Computed values

* Ge₃C₅ (Cm): PBEsol cell volume per atom 10 Å3/atom
* CuAl2-type iron digermanide, Pt atom occupying a Fe lattice site (Pt_Fe), sublattice concentration 1/8: r²SCAN+rVV10 N(E) within ~0.4 eV of E_F 0.431 states/eV per atom, spin polarization around the Fermi energy -16.45 %, net μ_spin per cell 10.72 μB, maximum site-projected spin moment 2.235 μB
* Zn₅CdO₆ (Pm), Y atom occupying a Zn lattice site (Y_Zn) (site 4 of 5), sublattice concentration 1/10: HSE06 calculated width of the largest electronic gap close to E_F 1.768 eV, calculated E_LUMO − E_HOMO 0.000 eV
* Ni₂Fe₃ (Pmna), (100) slab, 8.0 Å thick film: PET-OMat-S (machine-learned potential) E_surf 2.1 J/m2
* Zr₂HfSe₃Te₃ (Cm), atomically thin sheet, 1-layer slab: rVV10 N(E) within ~0.2 eV of E_F 0.225 states/eV per atom
* In₆PtSr₂ (P-3m1): r²SCAN+SOC (remark: doubtful) N(E) within ~0.2 eV of E_F 0.553 states/eV per atom
* AlGa₄Mn (I4/mcm), neutral interstitial O (Oᵢ), 24-atom cell, μ_i = μ_i(pure element): HSE06 (remark: doubtful: it includes the strain energy of another functional's geometry) E_form -1.1 eV
* HgZnSSe (Pm): PBEsol bulk modulus B 61 GPa
* Ga₇PdY₂ (C222): optB88-vdW N(E) within ~0.4 eV of E_F 0.326 states/eV per atom
* Cs2BrClF2 (I4mm), neutral Cl vacancy, 30-atom cell: HSE06 (remark: doubtful) calculated width of the largest electronic gap close to E_F 2.678 eV
* NiPd₂Co₇ (P3m1), Cu atom occupying a Co lattice site (Cu_Co) (site 4 of 7), 3.57% Cu doping: r2SCAN N(E) within ~0.4 eV of E_F 0.776 states/eV per atom, spin polarization around the Fermi energy -64.80 %, net μ_spin per cell 55.94 μB, maximum site-projected spin moment 2.134 μB
* Pd₉Zr₂Ge (P4/mmm), Nb atom occupying a Zr lattice site (Nb_Zr), sublattice concentration 1/4: r2SCAN cell length a 3.959 Å, length of lattice vector c 11.85 Å, ⟨d⟩ from the doped site to its 12 NNs 2.782 Å, change in cell volume per atom -0.719 %
* PtRuCaSi₂ (I-4m2), neutral antisite Ru on the Pt sublattice (Ru_Pt), 25-atom cell, μ_i = μ_i(pure element): MACE-MPA-0 (machine-learned potential) E_form 0.6 eV
* strontium orthostannate (Sr₂SnO₄) (P4₂/ncm), Lu atom occupying a Sn lattice site (Lu_Sn), sublattice concentration 1/4: mBEEF net μ_spin per cell 1 μB, maximum site-projected spin moment 0.258 μB
* RhNaS₂ (P-3m1): r2SCAN directional harmonic mean hole mass ⟨1/m_h*⟩⁻¹ 1.351 m_e
* germanium ditelluride (GeTe₂) (I-4), Al atom occupying a Ge lattice site (Al_Ge), sublattice concentration 1/10: HSE06 calculated E_LUMO − E_HOMO 0.000 eV
* Rh₅ZrSc₄ (P4/mmm): r2SCAN heat of formation -1.0 eV/atom
* Ag₃Au₄La₂ (Fmmm), (001) slab, 7.2 Å thick film: r2SCAN E_surf 0.8 J/m2
* Sr3Mn2NiO9 (P-3m1): HSE06 N(E) within ~0.4 eV of E_F 0.200 states/eV per atom, spin polarization around the Fermi energy -1.88 %, maximum site-projected spin moment 2.784 μB
* PbCdZn2Se4 (I-4): MACE-MPA-0+D3(BJ) (machine-learned potential) minimum optical phonon frequency ω_min at the Γ point (imaginary modes negative) 27.86 cm⁻¹
* ReMg₇P₄N₁₂ (P1), middle impurity pair: TM (remark: doubtful: it includes the strain energy of another functional's geometry) energy change ΔE on forming the pair from isolated defects -2.987 eV
* orthorhombic silicon diselenide, Mn atom occupying a Si lattice site (Mn_Si), sublattice concentration 1/12: PBEsol net μ_spin per cell 3 μB, maximum site-projected spin moment 3.257 μB
* CoIr₄Ru₄ (I4/mmm), (100) slab, 8.0 Å thick film: vdW-DF2 (remark: doubtful: it includes the strain energy of another functional's geometry) E_surf 2.1 J/m2
* chromium tetraphosphide (CrP₄) (C2/c), (001) slab, 10.6 Å thick film: r2SCAN (remark: doubtful) N(E) within ~0.2 eV of E_F 0.191 states/eV per atom, spin polarization around the Fermi energy 76.93 %, maximum site-projected spin moment 2.763 μB
* CuCo₇Nb₃Ti (R3m), Li atom occupying a Cu lattice site (Li_Cu), sublattice concentration 1/4: PET-MAD-S 1.6 (machine-learned potential) substitution energy 0.4 eV
* Al₃Cu₃Ir₂ (P3m1): LDA calculated E_gap 0.0 eV
* Al₁₀Co₂NiTi (I4/mmm): MACE-MPA-0 (machine-learned potential) heat of formation -0.4 eV/atom
* Ga₃PtRu₂ (P4/mmm), (110) slab, 8.6 Å thick film: r²SCAN+rVV10+SOC N(E) within ~0.2 eV of E_F 0.686 states/eV per atom
* ZrMoN (P4/nmm), (100) surface, 11.2 Å film: r2SCAN mean nearest-neighbor separation 2.172 Å, geometric slab thickness excluding atomic radii 9.490 Å, shortest nearest-neighbor distance 2.049 Å
* Co4N (Pm-3m): HSE06 (remark: doubtful: the cells may be in different spin or electronic states, so their differences needn't come from the stated change) maximum site-projected spin moment 1.889 μB [measured: Co4N (Pm-3m): ordered moment 1.48 μB (film, for Co, 300 K, XMCD)]
* Mg₂SeTe (P3m1): r2SCAN Voigt–Reuss–Hill shear modulus 15.25 GPa, Hill Young's modulus E_H 40.89 GPa, C11 64.70 GPa, C12 34.65 GPa, C13 29.18 GPa, C33 69.02 GPa
* IrHgCl₆ (C2): rev-vdW-DF2 (remark: doubtful) heat of formation -0.6 eV/atom